First-principles data

| Compound | Symmetry | System | Theory | Theoretical minimum direct band gap [eV] | observed |
|---|---|---|---|---|---|
| Al8Se5S3 | Cm | - | r²SCAN+D3(BJ) | 1.748 | - |
| CsCuCl₂ | Cmcm | - | revPBE | 1.980 | - |
| alpha-quartz SiO₂ | - | - | AM05 | 6.157 | SiO2 (P42/mnm): optical gap = 8.75 eV (single crystal, 290 K, optical absorption threshold) |
| Cd₂HgTe₃ | Imm2 | - | B3PW91 | 0.922 | - |
| In₄GaAlN₆ | P3m1 | - | PBEsol | 0.246 | - |
| Li₃PO₄ | Pnma | -1% biaxial strain in the (001) plane | HSE06@PBE | 7.832 | unstrained Li3PO4 (Pnma): optical gap = 8.16 eV (single crystal, 293 K, optical absorption edge at K = 100 cm-1) |
| argutite (GeO₂) | - | -4.5% uniaxial strain along [001], other dimensions held | revPBE | 2.242 | unstrained GeO2 (rutile, P42/mnm): band gap = 4.68 eV (10 K, optical absorption) |
| Pb2CdSeTe2 | P-3m1 | - | HSEsol | 1.093 | - |
| ordered Cd₀.₅Zn₀.₅O | P4̄m2 | - | HSE03 | 1.252 | - |
| ordered Mg₀.₅Zn₀.₅O | P3m1 | - | HSE06@PBE | 3.584 | Mg0.5Zn0.5O (alloy, P63mc): band gap = 4.5 eV (film) |
| CsBr | Pm3̄m | on the lattice of CsI | PBEsol+D3(BJ) | 4.078 | unstrained CsBr (CsCl type, Pm-3m): band gap = 7.3 eV (mostly low-temperature values) |
| BaPbHf2O6 | Pmm2 | - | PBEsol+U | 3.696 | - |
| ordered Si₂.₅Ge₀.₅N₄ | Pm | +1.5% uniaxial strain along [100] | LDA | 4.208 | - |
| CdZnF4 | Cmmm | - | PBEsol | 2.844 | - |
| ordered Sn₀.₅Ge₀.₅O | Cmc2₁ | at 4.5 GPa | rev-vdW-DF2 | 1.849 | - |
| GaB₂Sb₃ | Cc | - | HSE06@PBE | 1.410 | - |
| Na₆S₅O | P3 | +2% uniaxial strain along [1-100] | PBEsol | 1.167 | - |
| orthorhombic GeS | Pnma | +3% biaxial strain in the (100) plane, other dimensions held | GW (G0W0@PBE) | 2.022 | unstrained GeS (Pnma): smallest direct gap = 1.6 eV (single crystal, room-temperature absorption) |
| rocksalt SrO | - | - | PBEsol | 3.236 | smallest direct gap = 5.79 eV (at X, at an unstated temperature, by optical measurements, on a single crystal) |
| B₃NP₂ | P3m1 | +1.5% uniaxial strain along [11-20] | GFN1-xTB (tight binding) | 0.188 | - |
| Cs₃LuH₃Br₃ | R3m | at 1 GPa | PBEsol | 3.672 | - |
| Mg5Zn3S4Se4 | Cm | on the lattice of Cd5Zn3S4Se4 | LDA | 1.474 | - |
| CuYCl₄ | P2/m | - | HSEsol | 2.881 | - |
| Cd₂ZnTe₃ | Imm2 | - | LDA | 0.828 | - |
| TiO2 | P42/nmc | on the lattice of HfO2 | LDA | 1.994 | unstrained TiO2 (anatase, I41/amd): smallest direct gap = 3.98 eV (experiment quoted from earlier work) |
| ordered CdW₀.₅Mo₀.₅O₄ | P2 | - | TASK | 3.191 | - |
| beta-GaSe | P63/mmc | +2.4% biaxial strain in the (0001) plane | HSE06@PBE | 1.004 | unstrained GaSe (P63/mmc): smallest direct gap = 1.97 eV (powder, diffuse reflectance) |
| AlSbO4 | P3121 | - | PBE+D3 | 2.348 | - |
| BaSr₂Hf₃O₉ | P3̄m1 | - | HSE06 | 5.488 | - |
| Hf₂GeO₆ | Immm | - | GW (G0W0@PBEsol) | 2.187 | - |
| HfSSe | - | free-standing 2D crystal | r²SCAN | 1.909 | - |
| 6H-SiC | P63mc | started as P63mc (form 2) | GW (G0W0@PBE) | 4.061 | SiC (cubic, F-43m): smallest direct gap = 6.0 eV (300 K) |